Simulation summary

bcc Fe [Im-3m] / r2SCAN meta-GGA / near-Fermi-level density of states (DOS, window half-width ≈ 0.4 eV): 0.777 states/eV per atom / electron spin polarization in an energy window around E_F: -64.88 % / maximum local spin moment: 2.713 μB; vs lab value: ordered moment = 2.2 μB (for Fe, neutron scattering)